According to learned potential, on a structure that it relaxed and DFT didn't, a (110)-oriented surface of cubic Au<sub>2</sub>TiAl intermetallic (Fm-3m, cubic) has an adsorption energy of CO by a learned potential, on a structure that it relaxed and DFT didn't of -1.18 eV.
At the DFT-r2SCAN level, Na2Li2Zn3S5 (R3m) shows a shear modulus of 29 GPa and a Young's modulus of 73 GPa.
At the DFT-r2SCAN level, monoclinic silver platinum hafnium selenide (Ag<sub>2</sub>Pt<sub>3</sub>HfSe<sub>6</sub>) (Cm, monoclinic) shows a formation energy of -0.63 eV/atom.
At the DFT-r2SCAN level, the (101) tetragonal SnBeCuLiS<sub>4</sub> surface (I-4, tetragonal) shows a surface energy of 0.54 J/m2.
According to rev-vdW-DF2, orthorhombic AlAsS<sub>3</sub> (Cmc2<sub>1</sub>, orthorhombic) has a calculated band gap of 1.58 eV.
At the DFT-r2SCAN level, trigonal zirconium copper gold phosphide (ZrCuAuP<sub>2</sub>) (P3m1, trigonal) shows a net magnetic moment of 0.00 μB/atom.
According to r2SCAN+rVV10, tetragonal Al2HgGeAs4 (#121) has a binding energy of a hydrogen-like donor of 5.0 meV, an orbital radius of a hydrogen-like donor of 98.7 Å and a static permittivity that screens a point charge of 14.4.
At the DFT-r2SCAN level, Nb18N19 (P-4m2) shows a shear modulus of 220 GPa and a Young's modulus of 539 GPa.
At the r2SCAN+rVV10 level, hexagonal Zn<sub>3</sub>Al intermetallic (P6<sub>3</sub>/mmc, hexagonal) shows a volume of 14.9 Å³/atom.
According to DFT-r2SCAN, tetragonal magnesium thorium nitride (Mg<sub>4</sub>ThN<sub>4</sub>) (I4/m, tetragonal) has a bulk modulus of 139 GPa.
At the r2SCAN+rVV10 level, cubic Sc<sub>2</sub>GeSe<sub>4</sub> (Fd-3m, cubic) shows a shear modulus of 8 GPa and a Young's modulus of 24 GPa.
At the DFT-r2SCAN level, CsRbIn2S4 (C2/c) shows a density of 3.81 g/cm³, an energy above competing phases of 3 meV/atom and a cohesive energy of 3.43 eV/atom.
At the r2SCAN+rVV10 level, trigonal W<sub>2</sub>As<sub>3</sub>S<sub>4</sub> (P312, trigonal) shows a volume of 21.9 Å³/atom.
According to DFT-r2SCAN, Ta2RuAu (Pmma) has a bulk modulus of 231 GPa.
According to DFT-HSE06, orthorhombic ordered In<sub>0.5</sub>Ga<sub>0.5</sub>N (Pna2<sub>1</sub>, orthorhombic) has a calculated band gap of 1.72 eV. In the lab, In0.5Ga0.5N (alloy, wurtzite, P63mc) shows a band gap of 1.75 eV (film, 295 K, optical absorption).
At the r2SCAN+U level, triclinic Ge<sub>3</sub>Mo<sub>2</sub>O<sub>9</sub> (P-1, triclinic) shows a volume of 10.3 Å³/atom.
According to DFT-r2SCAN, Co4Pt20BP3 (P4/mmm) has a shear modulus of 76 GPa and a Young's modulus of 207 GPa.
At the r2SCAN+rVV10 level, Zr4In2C3 (P-3m1) shows a formation energy of -0.82 eV/atom.
At the DFT-r2SCAN level, rhombohedral barium zirconium oxide (Ba<sub>4</sub>ZrO<sub>6</sub>) (R-3c, rhombohedral) shows a density of 6.05 g/cm³, an energy above competing phases of 53 meV/atom and a cohesive energy of 5.91 eV/atom.
At the DFT-r2SCAN level, orthorhombic lithium aluminum tungsten nitride (LiAlW<sub>2</sub>N<sub>4</sub>) (Pnnm, orthorhombic) shows a volume of 9.1 Å³/atom.
According to DFT-r2SCAN, Ta3Re2 (I4/mmm) (no spin) has a density of 18.42 g/cm³, a cohesive energy of 8.16 eV/atom and a states at Fermi level of 0.238 per eV per atom.
According to DFT-HSE06, chalcopyrite AlAgS<sub>2</sub> (I-42d, tetragonal) has a calculated band gap of 3.14 eV. Experimentally, it has a band gap of 3.13 eV (single crystal, room-temperature gap).
According to DFT-HSE06, Sr2TiGeO6 (P4/mmm) has a calculated band gap of 3.05 eV.
At the r2SCAN+rVV10 level, orthorhombic palladium oxide (PdO<sub>2</sub>) (Pnnm, orthorhombic) shows a formation energy of -0.48 eV/atom.
According to DFT-r2SCAN, YCuMg3S5 (C2/m) has a volume of 18.1 Å³/atom.
According to the study of a defect (r2SCAN, against HSE06's band edges), H in an interstitial position in rhombohedral lithium indium oxide (LiInO<sub>2</sub>) (R-3m, rhombohedral) has a defect's formation energy in mid-gap, under the growth that favours it of -0.21 eV.
At the DFT-r2SCAN level, the (100) triclinic Ti<sub>8</sub>Ge<sub>16</sub>O<sub>47</sub>Se surface (P1, triclinic) shows a surface energy of 0.59 J/m2.
At the DFT-PBEsol level, the (010) surface of Ba2Cu2Ga (Immm) shows a work function of 2.32 eV.
According to DFT-r2SCAN, H in an interstitial position in orthorhombic MoW<sub>2</sub>GeSi<sub>5</sub> (Cmmm, orthorhombic) has a binding energy of one added H atom of -1.38 eV, a volume that one added H atom takes up of 3.3 Å³ and a change of the cell's net moment with one H atom added of 0.00 μB.
According to DFT-r2SCAN, antiperovskite SnLa<sub>3</sub>C has a density of 6.39 g/cm³, a cohesive energy of 5.15 eV/atom and a states at Fermi level of 0.484 per eV per atom.
At the r2SCAN+rVV10 level, trigonal barium vanadium selenide (Ba<sub>3</sub>VSe<sub>5</sub>) (P-3c1, trigonal) (remark: the magnetic order is undecided) shows a net magnetic moment of 0.26 μB/atom.
According to DFT-r2SCAN, trigonal silver chromium oxide (Ag<sub>5</sub>Cr<sub>3</sub>O<sub>12</sub>) (P-3m1, trigonal) has a formation energy of -1.18 eV/atom.